Task: estimate the rev-vdW-DF2 result for TiSSe (space group P3̄m1).
Answer: volume 20.0 Å³ per atom

Task: estimate the MACE-MPA-0 (machine-learned potential) result for InSn (space group Cmme) (at 1 GPa) (remark: doubtful: it relaxed to a cell whose proportions differ from the given one's by over 8%).
Answer: volume 26.9 Å³ per atom

Q: What does GFN1-xTB (tight binding) give for SnSi₇ (space group P4̄3m) ((001) biaxial strain, ε = +1%)?
A: The volume is 23.2 Å³ per atom.

Task: estimate the GGA-PBE result for alpha-germanium nitride (+2% strain applied along the [0001] axis).
Answer: volume 12.9 Å³ per atom

Q: What does PET-OMAD-S (machine-learned potential) give for AgPO₂ (space group P4mm) (at 1.5 GPa)?
A: The volume is 11.9 Å³ per atom.

Task: estimate the GGA-PBEsol result for Ti₃C₂Ta (space group P6₃/mmc).
Answer: volume 12.6 Å³ per atom

Q: What does MACE-MPA-0 (machine-learned potential) give for Ba₂SnTiO₆ (space group Fm3̄m)?
A: The volume is 13.8 Å³ per atom.

Q: What does PET-OMat-S (machine-learned potential) give for Y₂Sc₂InN₅ (space group R3m)?
A: The volume is 13.1 Å³ per atom.

Task: estimate the PBE+rVV10L result for Ge (germanium) (at 1.5 GPa).
Answer: volume 23.4 Å³ per atom
When Ge (Fd-3m) at ambient pressure is measured, the volume is 22.64 Å³/atom (298 K, diffraction).

Q: What does PET-MAD-S 1.6 (machine-learned potential) give for Ta2CSi (space group R-3m)?
A: The volume is 13.7 Å³ per atom.

Q: What does PET-OMat-S (machine-learned potential) give for La₂NiSiTe₆ (space group P4/mmm)?
A: The volume is 29.1 Å³ per atom.

Task: estimate the MACE-MPA-0 (machine-learned potential) result for RhIr₃O₈ (space group Cmmm) ((001) biaxial strain, ε = -1%).
Answer: volume 10.9 Å³ per atom

Task: estimate the GGA-PBEsol result for LaPrCl₆ (space group P6̄) ((0001) biaxial strain, ε = +1.6%).
Answer: volume 25.7 Å³ per atom

Q: What does PET-OMat-S (machine-learned potential) give for InAlSb₂ (space group R3m)?
A: The volume is 33.3 Å³ per atom.

Q: What does PET-OMat-S (machine-learned potential) give for Cu3AsSe4 (space group I-42m) (+1% biaxial strain in the (001) plane)?
A: The volume is 22.2 Å³ per atom.

Task: estimate the GGA-PBEsol result for double perovskite Cs2AgAsCl6 (space group Fm-3m) (+2.4% uniaxial strain along [001]).
Answer: volume 28.0 Å³ per atom